At the PBEsol level, Ga$_{2}$NP (P3m1) shows a lowest optical phonon at the zone centre (negative if imaginary) of 88.94 cm⁻¹.

According to PET-OMAD-S (machine-learned potential), SnGe$_{2}$ (Pnnm) (remark: doubtful: it relaxed to a cell whose proportions differ from the given one's by over 8%) has a volume of 23.1 Å³ per atom.

According to r2SCAN, potarite (PdHg) (P4/mmm) (+4.5% biaxial strain in the (001) plane) has a density of states within about 0.2 eV of the Fermi level of 0.406 states/eV per atom, a mean Fermi velocity of 8.092 10⁵ m/s, an energy relative to the unstrained cell of 12.02 meV/atom and a mean in-plane stress, positive in tension of 1.051 GPa.

According to PET-OMat-S (machine-learned potential), SnNaCsN$_{2}$ (P$\bar{4}$m2) has a formation energy of 0.31 eV per atom.

According to r2SCAN+rVV10, Ni$_{3}$PdGeSi$_{3}$ (Pm) (under uniaxial strain of +2% in the [010] direction) has a calculated band gap of 0.00 eV.

According to MACE-MPA-0 (machine-learned potential), AlTiBi$_{2}$O$_{6}$ (P4/mmm) (remark: without LO-TO splitting) has a highest zone-center phonon frequency of 615 cm⁻¹.

According to PBEsol, SnO2 (Fd-3m) has a density of 2.898 g/cm³, a mean distance to the nearest neighbour of 1.914 Å, a lattice constant a of 8.840 Å and a mean distance from the Sn site to its 4 nearest neighbours of 1.914 Å. Experimentally, SnO2 (P42/mnm) has a density of 6.95 g/cm³ (298 K).

At the SevenNet-0 (machine-learned potential) level, 2H-GaAgO$_{2}$ shows a volume of 12.6 Å³ per atom. Experiment gives GaAgO2 (Pna21) a volume of 13.59 Å³/atom (293 K, diffraction).

At the PBEsol level, L10 PdFe (P4/mmm) shows a net magnetic moment of 1.62 μB per atom. Measurements on PdFe (alloy, Fm-3m) find a saturation moment per atom of 1.685 μB (magnetic induction).

According to HSE06, HfSn2Se6 (P-3m1) has a calculated smallest direct gap of 1.527 eV.

At the PET-OMat-S (machine-learned potential) level, FeSi-type RuSi (P213) (at 1.5 GPa) shows a lowest optical phonon at the zone centre (negative if imaginary) of 130.4 cm⁻¹.

According to PBEsol, Cu6FeGeS8 (F-43m) (-0.8% biaxial strain in the (001) plane) has a net magnetic moment of 0.15 μB per atom.